DFT results

Q: What does DFT-PBEsol give for Rb$_2$SCl$_6$ (Fm$\bar{3}$m)?
A: The incompressibility is 14 GPa.

Task: estimate the PET-OMat-S (machine-learned potential) result for CaPdRhGe2 (I-4m2).
Answer: incompressibility 89 GPa

Q: What does DFT-PBEsol give for CaBaLi$_2$SbAs (C2/m) (remark: doubtful: it relaxed to a cell whose proportions differ from the given one's by over 8%)?
A: The incompressibility is 39 GPa.

Q: What does PET-MAD-S 1.6+D3(BJ) (machine-learned potential) give for AlZn$_3$ScO$_6$ (R3m)?
A: The incompressibility is 173 GPa.

Task: estimate the SevenNet-0 (machine-learned potential) result for ZnPt$_2$ScLa (I$\bar{4}$m2).
Answer: incompressibility 101 GPa

Q: What does DFT-PBEsol give for AuTiB (P$\bar{3}$m1)?
A: The incompressibility is 181 GPa.

Q: What does DFT-PBEsol give for Zn$_3$Si (Cmmm)?
A: The incompressibility is 91 GPa.

Task: estimate the DFT-PBEsol result for PdPt3S4 (Fmmm).
Answer: incompressibility 140 GPa

Q: What does DFT-PBEsol give for Hf2TaSi6 (C222)?
A: The incompressibility is 164 GPa.

Task: estimate the PET-OMat-S (machine-learned potential) result for Ta2Nb2CN (Imm2).
Answer: incompressibility 210 GPa

Q: What does DFT-PBEsol give for In$_6$Hf (Fm$\bar{3}$m)?
A: The incompressibility is 61 GPa.

Task: estimate the DFT-PBEsol result for Nd$_3$SiN (Pm$\bar{3}$m).
Answer: incompressibility 74 GPa

Task: estimate the DFT-PBEsol result for AgNaGe$_2$H$_6$ (Pm).
Answer: incompressibility 12 GPa

Q: What does DFT-PBEsol give for AuPd$_5$ (P4/mmm)?
A: The incompressibility is 199 GPa.

Q: What does DFT-PBEsol give for SrTl (Pm-3m)?
A: The incompressibility is 30 GPa.

Q: What does DFT-PBEsol give for Al$_3$InSb$_2$As$_2$ (R3m)?
A: The incompressibility is 57 GPa.

Q: What does DFT-r2SCAN give for K$_2$TeS$_3$ (potassium thiotellurite) (Cc)?
A: The incompressibility is 15 GPa.

Task: estimate the PET-OMAD-S (machine-learned potential) result for Al5N2As2Sb (R3m).
Answer: incompressibility 83 GPa

Q: What does PET-OMAD-S (machine-learned potential) give for GaAlAs2 (P21/m)?
A: The incompressibility is 60 GPa.

Task: estimate the DFT-PBEsol result for BiLaNa$_2$Te$_4$ (P2/m).
Answer: incompressibility 29 GPa

Q: What does MACE-MPA-0 (machine-learned potential) give for Cu$_2$AgAu$_3$ (P4/mmm)?
A: The incompressibility is 120 GPa.

Task: estimate the PET-OMAD-S (machine-learned potential) result for sylvanite AgAuTe$_4$.
Answer: incompressibility 33 GPa
When it is measured, the bulk modulus is 41.1 GPa (low-pressure monoclinic P2/c, single crystal, 300 K, high-pressure XRD).

Task: estimate the MACE-MPA-0+D3(BJ) (machine-learned potential) result for PtN2O2 (R-3m).
Answer: incompressibility 52 GPa

Q: What does PET-OMAD-S (machine-learned potential) give for CuPdRhZr (Pmmm)?
A: The incompressibility is 178 GPa.